First-principles data

r2SCAN meta-GGA run on GaAl5P6 (P-4m2) (remark: without LO-TO splitting) finished: highest-frequency Γ mode without LO–TO splitting = 491 cm-1
DFT (PBEsol) run on cubic tin monotelluride, uniaxial strain ε = -0.75% along [001] (remark: doubtful; without LO-TO splitting) finished: highest-frequency Γ mode without LO–TO splitting = 38 cm-1 [lab value: unstrained SnTe (rock salt, Fm-3m): zone-centre TO phonon 3.2 meV (4 K)]
DFT (PBEsol) run on LaRh2B2O (I4/mmm), [110], [001] shear strain component = +4.5% (remark: without LO-TO splitting) finished: highest-frequency Γ mode without LO–TO splitting = 664 cm-1
r2SCAN meta-GGA run on T′-lanthanum cuprate, +3% equibiaxial strain in (110), other strain components zero (remark: without LO-TO splitting) finished: highest-frequency Γ mode without LO–TO splitting = 466 cm-1 [lab value: unstrained La2CuO4 (Cmce): highest zone-centre phonon 684 cm⁻¹ (10 K, infrared reflectance with Kramers-Kronig analysis)]
SevenNet-0 (machine-learned potential) run on HfMoWC2 (R3m) (remark: without LO-TO splitting) finished: highest-frequency Γ mode without LO–TO splitting = 582 cm-1
DFT (PBEsol) run on TiSiC2 (P3m1) (remark: without LO-TO splitting) finished: highest-frequency Γ mode without LO–TO splitting = 721 cm-1
HSE06 hybrid DFT run on Ca3Sc4O9 (R-3) (remark: without LO-TO splitting) finished: highest-frequency Γ mode without LO–TO splitting = 786 cm-1
DFT (PBEsol) run on Na2InGaH4 (Amm2) (remark: without LO-TO splitting) finished: highest-frequency Γ mode without LO–TO splitting = 1616 cm-1